Simulation summary

tetragonal AuHg₄ [No. 87]
functional: r2SCAN meta-GGA
mean atomic volume: 24.3 A^3/atom

orthorhombic VCu₅ [No. 65]
functional: r2SCAN meta-GGA
mean atomic volume: 12.2 A^3/atom

C24H18N6 [P-1], +1.2% biaxial strain in the (010) plane
functional: r2SCAN+D3(BJ)
mean atomic volume: 9.8 A^3/atom
measured: unstrained C24H18N6 (P-1): volume 10.20 Å³/atom (298 K, diffraction)

cubic antiperovskite Ba₃SnO, +1.5% uniaxial strain along [001]
functional: WC
mean atomic volume: 31.9 A^3/atom
measured: unstrained Ba3SnO (Pm-3m): volume 32.34 Å³/atom (diffraction)

KRb5Au2Br4 [C2/m]
functional: r2SCAN meta-GGA
mean atomic volume: 40.9 A^3/atom

rhombohedral Ta₇Pt₆ [No. 166]
functional: DFT (PBEsol)
mean atomic volume: 16.5 A^3/atom

monoclinic Ta₂NbW₈ [No. 12], at 1.5 GPa
functional: r2SCAN meta-GGA
mean atomic volume: 16.3 A^3/atom

FePd2Ni5 [I4/mmm], at 1.5 GPa
functional: DFT (PBEsol)
mean atomic volume: 11.5 A^3/atom

O3-lithium chromium oxide, -1.6% uniaxial strain along [0001]
functional: r2SCAN meta-GGA
remark: not the ground state
mean atomic volume: 8.7 A^3/atom
measured: unstrained LiCrO2 (R-3m): volume 8.76 Å³/atom (diffraction)

SnO2 [C2/m]
functional: MACE-MPA-0 (machine-learned potential)
mean atomic volume: 13.3 A^3/atom
measured: SnO2 (P42/mnm): volume 11.92 Å³/atom (diffraction)

Rb2TaBr6 [Fm-3m]
functional: DFT (PBEsol)
mean atomic volume: 31.7 A^3/atom

monoclinic BaSeP₂O₈ [No. 12], -1.5% biaxial strain in the (001) plane
functional: HSE06 hybrid DFT
mean atomic volume: 13.7 A^3/atom

tetragonal Ir₄HgIn₃ [No. 123]
functional: r2SCAN meta-GGA
mean atomic volume: 16.9 A^3/atom

rhombohedral carbon oxysulfide [No. 160], at 2 GPa
functional: rVV10
mean atomic volume: 17.5 A^3/atom

tetragonal Pd₂Co₃Pt₂Ni [No. 119], +1.5% biaxial strain in the (100) plane
functional: r2SCAN meta-GGA
mean atomic volume: 13.3 A^3/atom

orthorhombic Sc₆CoNi [No. 47], +2.4% uniaxial strain along [010]
functional: DFT (PBEsol)
mean atomic volume: 19.6 A^3/atom

tetragonal TaSiP [No. 129]
functional: SCAN
mean atomic volume: 14.9 A^3/atom

orthorhombic WSn₂ [No. 70]
functional: SevenNet-0 (machine-learned potential)
mean atomic volume: 21.4 A^3/atom

tetragonal CuV₄AlTe₈ [No. 111]
functional: DFT (PBEsol)
mean atomic volume: 29.0 A^3/atom

tetragonal TaRu, -0.5% biaxial strain in the (100) plane
functional: DFT-LDA
mean atomic volume: 15.2 A^3/atom
measured: unstrained TaRu (P4/mmm): volume 15.96 Å³/atom (diffraction)

V2Ta3Mo2C7 [R3m]
functional: DFT (PBEsol)
mean atomic volume: 10.1 A^3/atom

tetragonal SrZnTi₂N₄ [No. 99]
functional: r2SCAN-L
mean atomic volume: 13.5 A^3/atom

tetragonal Co₂TaSi₂ [No. 139], +2.4% biaxial strain in the (100) plane
functional: SG4
mean atomic volume: 12.7 A^3/atom

Ga2Al4As5P [P3m1]
functional: DFT (PBEsol)
mean atomic volume: 22.4 A^3/atom

trigonal ordered Cd₀.₁₂₅Zn₀.₈₇₅S₀.₇₅Se₀.₂₅ [No. 156]
functional: r2SCAN meta-GGA
mean atomic volume: 21.0 A^3/atom

trigonal Co₅Si [No. 164]
functional: r2SCAN meta-GGA
mean atomic volume: 10.8 A^3/atom

rhombohedral BeCu₄S₅ [No. 160], +0.5% biaxial strain in the (11-20) plane
functional: DFT (PBEsol)
mean atomic volume: 16.4 A^3/atom

hexagonal Y₂ZrCu₆ [No. 191]
functional: r2SCAN+D3(BJ)-ATM+SOC
mean atomic volume: 16.9 A^3/atom

ZrTa2Al4 [I4/mmm]
functional: SevenNet-0 (machine-learned potential)
mean atomic volume: 18.1 A^3/atom

tetragonal CsSrBi [No. 129], at 1 GPa
functional: DFT-LDA
mean atomic volume: 43.5 A^3/atom

Li3N [P6/mmm], +2.4% biaxial strain in the (0001) plane
functional: PET-OMat-S (machine-learned potential)
mean atomic volume: 11.6 A^3/atom
measured: unstrained Li3N (P6/mmm): volume 11.36 Å³/atom (diffraction)

Cu5Si [C2/m]
functional: r2SCAN meta-GGA
mean atomic volume: 11.6 A^3/atom